Task: estimate the DFT-PBEsol result for pyrite-type nickel disulfide in No. 205.
Answer: volume 14.0 Å³/atom
In experiments on it, the volume is 15.24 Å³/atom (135 K, diffraction).

Q: What does PET-OMat-S (machine-learned potential) give for CoMoGe$_2$ in No. 4?
A: The volume is 14.3 Å³/atom.

Q: What does rev-vdW-DF2 give for CdI2-type germanium diiodide?
A: The volume is 35.6 Å³/atom.
When GeI2 (P-6m2) is measured, the volume is 32.94 Å³/atom (diffraction).

Q: What does SevenNet-l3i5 (machine-learned potential) give for SnHf$_3$O$_8$ in No. 12?
A: The volume is 12.7 Å³/atom.

Q: What does DFT-PBEsol give for ordered Cd$_{0.5}$Zn$_{0.5}$GeO$_3$ in No. 146?
A: The volume is 10.9 Å³/atom.

Q: What does PET-OMAD-S (machine-learned potential) give for Ta3Nb3P4N2 in C2?
A: The volume is 14.0 Å³/atom.

Q: What does DFT-PBEsol give for ordered Hg$_{0.25}$Zn$_{0.75}$S$_{0.5}$Te$_{0.5}$ in No. 1?
A: The volume is 25.0 Å³/atom.

Task: estimate the PET-OMat-S (machine-learned potential) result for Pt2GeSi in P21/m.
Answer: volume 16.1 Å³/atom

Q: What does rVV10 give for SnPb3O4 in I4mm?
A: The volume is 20.2 Å³/atom.

Q: What does PET-OMAD-S (machine-learned potential) give for In$_3$Al$_3$AsP$_5$ in No. 8?
A: The volume is 23.2 Å³/atom.

Q: What does PET-OMAD-S (machine-learned potential) give for Sr$_3$Zn$_6$As$_2$PSb$_3$ in No. 157?
A: The volume is 23.7 Å³/atom.

Q: What does DFT-PBEsol give for TiVSi$_2$ in No. 65?
A: The volume is 13.4 Å³/atom.

Task: estimate the MACE-MPA-0 (machine-learned potential) result for SnPb5O8 in P42212.
Answer: volume 19.1 Å³/atom

Task: estimate the DFT-PBE result for Ti$_3$Co$_2$PtGeSi$_2$ in No. 38.
Answer: volume 14.0 Å³/atom

Task: estimate the DFT-r2SCAN result for In$_2$Ga$_3$BAl$_2$P$_8$ in No. 6.
Answer: volume 20.4 Å³/atom

Q: What does DFT-PBEsol give for ordered Ta$_{0.5}$Nb$_{0.5}$As$_{0.5}$P$_{0.5}$ in No. 44?
A: The volume is 16.3 Å³/atom.

Q: What does SevenNet-0 (machine-learned potential) give for HfFePb in No. 189?
A: The volume is 19.5 Å³/atom.

Task: estimate the DFT-r2SCAN result for TiCu6Ni in Pmm2.
Answer: volume 11.9 Å³/atom

Q: What does DFT-r2SCAN give for Cd4S3Te in Pmm2?
A: The volume is 27.6 Å³/atom.

Task: estimate the DFT-r2SCAN result for Ni$_3$Sn$_2$Bi$_2$ in No. 12.
Answer: volume 19.3 Å³/atom

Q: What does DFT-PBEsol give for BaSrTiNbO$_6$ in No. 47?
A: The volume is 12.7 Å³/atom.

Q: What does DFT-PBEsol give for BaCdAsF in No. 129?
A: The volume is 22.6 Å³/atom.

Task: estimate the PBE+D3(BJ) result for GaAlO$_3$ in No. 160.
Answer: volume 10.4 Å³/atom

Q: What does PBE+D3(BJ) give for ordered Ga$_{1.5}$Al$_{0.5}$O$_3$ in No. 146?
A: The volume is 9.6 Å³/atom.